DFT results

formula, space group, system, experiment, theory, cell volume per atom [A^3/atom]
wurtzite zinc selenide, -, -3% uniaxial deformation along [11-20], unstrained ZnSe (P63mc): volume 22.39 Å³/atom (diffraction), Stillinger-Weber (force field), 22.5
thiourea (CH4N2S), "Pnma, No. 62", -, volume 11.27 Å³/atom (diffraction), PET-OMat-S+D3(BJ) (machine-learned potential), 10.5
WTi2CN2, "I4mm, No. 107", pressurized to 8 GPa, -, PET-OMat-S (machine-learned potential), 9.8
Ni3Pt2Mn, "Pmmm, No. 47", -, -, PBEsol, 12.3
In2La6N, "Fm-3m, No. 225", -, -, PET-OMat-S (machine-learned potential), 30.3
Sc5In2N7, C2/m, C2/m order with 38% unlike pairs, -, vdW-DF-cx, 11.8
AlAu2Cu5, "I4/mmm, No. 139", -, -, PBEsol, 13.1
Mo2TiHfSi4, "Pmm2, No. 25", pressurized to 4.5 GPa, -, PET-OMat-S (machine-learned potential), 15.1
copper(I) tetracyanoborate, "P-43m, No. 215", -1% (110) biaxial strain, -, PET-OMat-S (machine-learned potential), 16.0
layered perovskite Sr2RuO4, I4/mmm, at 5 GPa, Sr2RuO4 (I4/mmm) at ambient pressure: volume 13.75 Å³/atom (diffraction), r2SCAN, 13.2
barium zirconate, "R-3, No. 148", -, BaZrO3 (Pm-3m): volume 14.73 Å³/atom (diffraction), mBEEF, 16.5
Zn3Au4Zr2, "C2/m, No. 12", -, -, PBEsol, 17.1